According to HSE06 hybrid DFT, AlBiFe₂O₆ [R3] (using the ScBiFe₂O₆ cell parameters) has a net magnetization of 0.0 μB per atom.
At the SCAN level, Sn2Pb5Si [R3m] shows an electronic density of states near the Fermi level (within about 0.2 eV) of 0.200 states/eV per atom.
At the DFT (PBEsol) level, GaTaS₂Se₂ [P2/m] shows a theoretical bandgap energy of 0.0 eV.
According to rev-vdW-DF2, ordered Cd₀.₅Mg₀.₅O [P4/nmm] has an electronic density of states near the Fermi level (within about 0.2 eV) of 0.125 states/eV per atom.
According to DFT (PBEsol), La₂MoSbSe₂ [P-4m2] (at 3 GPa) has an electronic density of states near the Fermi level (within about 0.2 eV) of 0.792 states/eV per atom.
According to DFT (PBEsol), Sn2HfRuO6 [P4/mmm] has a density ρ of 7.937 g/cm³, a mean nearest-neighbour (NN) spacing of 2.144 Å, a lattice parameter a of 3.997 Å, a cell length c of 8.026 Å and a mean distance d_avg of the 6 nearest atoms from the Ru site of 1.985 Å.
According to DFT-LDA, K5AgS3 [P-62m] (remark: doubtful) has a directionally averaged hole effective mass (harmonic mean) of 3.625 m0.
According to SevenNet-l3i5 (machine-learned potential), Ti₃Co₂NiSi₃ [Amm2] (+1.5% biaxial strain parallel to (001)) has a strain energy per atom of 4.648 meV per atom and a mean in-plane stress σ_∥ (positive = tensile) of 3.757 GPa.
At the DFT-LDA level, layered perovskite Sr₂TiO₄ shows a theoretical bandgap energy of 2.0 eV. In the lab, it shows a band gap of 3.52 eV (powder, 295 K, diffuse reflectance).
According to DFT (PBE), La2RuAlO6 [P4/mmm] (at 3 GPa) (remark: doubtful) has a maximum spin magnetic moment on a single atom of 0.470 μ_B.
According to r2SCAN meta-GGA, In2GaAs3 [I-4m2] (remark: doubtful: it includes the strain energy of another functional's geometry) has a ΔE_f of -0.4 eV/atom.
According to SevenNet-0 (machine-learned potential), In₃PAsBi [Pm] has an atomic volume of 32 Å3/atom.
At the DFT (PBE) level, ordered Sc₀.₅In₀.₅N [P-1] shows a theoretical bandgap energy of 1.2 eV.
At the DFT-LDA level, a sheet of HfS2 shows a mean 2D Young's modulus of 83.61 N/m.
According to GW (G0W0@PBE), ordered Na₀.₇₅Li₀.₂₅S [P-3m1] (-2.4% biaxial strain parallel to (0001)) has a theoretical bandgap energy of 2.7 eV.
According to LAK, LaTiO2Se [P4/mmm] has an electronic density of states near the Fermi level (within about 0.2 eV) of 0.384 states/eV per atom.